Computed values

At the DFT-PBEsol level, wurtzite indium nitride shows a lattice parameter a of 3.538 Å and a c-axis lattice parameter of 5.718 Å. In experiments on InN (P63mc), a = 3.538, c = 5.703 Å (wurtzite).

At the DFT-PBE level, a 2D form of Ce1 O2 S2 Zr1 [R3m] (number of layers: 1) (remark: doubtful) shows a conduction band minimum below the vacuum level of 6.9 eV.

According to DFT-PBE, the (11-20) surface plane of ordered Cd0.5Zn0.5Se [R3m] (film thickness 12.6 Å) has a VBM depth below vacuum of 5.7 eV.

At the MACE-MPA-0 (machine-learned potential) level, Ca1 Cd4 Sb4 Sr1 [C2/m] shows a G_Hill of 13.29 GPa, a Young's modulus E in the Hill approximation of 35.77 GPa, a maximum zone-centre phonon frequency ω_max of the modelled cell of 138.5 1/cm, a mixing enthalpy with respect to P-3m1 CaCd2Sb2 and P-3m1 SrCd2Sb2 of 2.912 meV atom⁻¹, a VRH Poisson's ratio of 0.346 and a polycrystalline longitudinal elastic wave velocity vl of 3.122 km s⁻¹.

At the DFT-PBE level, the (010) surface plane of ordered Al0.75Ga0.25P [Cm] (film thickness 7.7 Å) shows a conduction band minimum below the vacuum level of 3.9 eV.

At the DFT (LDA) level, the (11-20) surface of InBP2 [P3m1] (7.2 Å film) (remark: doubtful: it includes the strain energy of another functional's geometry) shows an E_surf of 0.3 J/m².

According to DFT-PBEsol, the (100) surface of orthorhombic NiGe [Pnma] (10.6 Å film) has a work function of 4.7 eV.

According to DFT (LDA), the (100) surface plane of Hf1 O6 Sn1 Sr2 [I4/m] (film thickness 5.6 Å) has a conduction band minimum below the vacuum level of 2.7 eV.

According to DFT (r2SCAN), the (10-10) surface plane of Mg2Y Laves phase (film thickness 10.4 Å) (remark: doubtful: it includes the strain energy of another functional's geometry) has an E_surf of 1.0 J/m².

At the DFT (r2SCAN) level, Bi2 Ge1 Se2 Te2 [R-3m] (remark: doubtful) shows a density of states N(E) averaged over approximately EF ± 0.2 eV of 0.109 states/eV per atom.

According to MACE-MPA-0 (machine-learned potential), Cl substituting for O (site 2 of 4) in Sr3Hf2TaO9 [P4/mmm] (1 in 18) has a substitutional energy of 4.6 eV.

According to WC+SOC, the (001) surface plane of face-centered cubic platinum (film thickness 15.9 Å) has a density of states N(E) averaged over approximately EF ± 0.2 eV of 1.762 states/eV per atom.

At the revPBE+D3(BJ) level, AgCu3O2 [R-3m] shows a calculated largest energy gap near the Fermi level of 0.731 eV and a calculated energy of the lowest unoccupied state relative to the highest occupied state of 0.731 eV.

According to DFT (LDA), S1 Se3 Sn1 Ti1 [Pm] has a density of states N(E) averaged over approximately EF ± 0.2 eV of 0.282 states/eV per atom.

At the DFT-PBE level, the (010) surface plane of ordered Sn0.5Ge0.5O2 [Cmmm] (film thickness 6.6 Å) shows a calculated direct band gap of 1.267 eV.

At the PBE+D3(BJ) level, a 2D form of Re1 S4 W1 [Pm] (2-layer) shows a density of states N(E) averaged over approximately EF ± 0.2 eV of 0.456 states/eV per atom.

According to PBE+D3, the (10-10) surface plane of wurtzite zinc oxide (film thickness 14.2 Å) (remark: doubtful: it includes the strain energy of another functional's geometry) has an E_surf of 1.1 J/m².

At the DFT-PBEsol level, S1 Sb2 Se1 Te1 [P21/m] shows a compression modulus of 28 GPa.

According to DFT (LDA), L10-ordered MnGa has a density of states N(E) averaged over approximately EF ± 0.2 eV of 0.468 states/eV per atom, a mean Fermi speed of 5.158 10⁵ m/s, a spin polarization near the Fermi level of -29.23 % and a maximum local spin moment of 2.661 Bohr magnetons.

At the DFT-PBE level, N-phase sodium niobate shows a calculated electronic band gap of 2.7 eV. Measurements on NaNbO3 (perovskite, Pbcm) find a band gap of 3.3 eV.

According to DFT-PBEsol, the (110) surface plane of Nb1 Pt2 [Immm] (film thickness 9.1 Å) has a work function of 4.9 eV.

At the DFT-PBEsol level, ZrTiCSe [R3m] shows a lattice parameter a of 3.353 Å and a c-axis lattice parameter of 18.14 Å.

At the DFT-PBE level, the (110) surface of Ti3MoCo2 [Fmm2] (8.6 Å film) shows an E_surf of 2.3 J/m².

According to DFT-PBE, Fe1 Mn1 O7 V2 [C2] has a maximum local spin moment of 3.835 Bohr magnetons.

At the DFT (r2SCAN) level, 3R-molybdenum disulphide [R3m] shows a calculated direct band gap of 1.878 eV.

According to DFT-PBE, an O-for-N substitution (ON) (site 1 of 2) in C1 Hf4 N2 [I-4m2] (1 in every 10 substituted) (remark: doubtful: it includes the strain energy of another functional's geometry) has a substitutional energy of -1.6 eV.

At the PET-MAD-S 1.6 (machine-learned potential) level, the (11-20) surface plane of Cu1 Ti1 [P-6m2] (film thickness 6.8 Å) shows an E_surf of 1.8 J/m².

At the DFT-PBEsol level, Al2 As3 Ga1 [I-4m2] shows a calculated direct band gap of 1.211 eV.

According to PET-OMAD-S (machine-learned potential), Ag2 Al4 Pd1 Zn1 [Amm2] has a volume per atom of 16 Å3/atom.

According to DFT-PBE, C2 Nb4 P1 S1 [P-6m2] has an elastic stiffness coefficient c33 of 337.8 GPa and an elastic stiffness coefficient c44 of 138.9 GPa.

According to DFT-PBEsol, a 2D form of zinc bromide (ZnBr2) has a VBM depth below vacuum of 7.0 eV.

At the DFT (LDA) level, a Ge-for-Ga substitution (GeGa) (site 1 of 4) in ordered GaSe0.75S0.25 [P3m1] (1 in every 16 substituted) (remark: doubtful: the moment doesn't fit the electron count, so bands are partly filled on this k-mesh) shows a net spin magnetic moment per cell of 0.556 Bohr magnetons and a maximum local spin moment of 0.103 Bohr magnetons.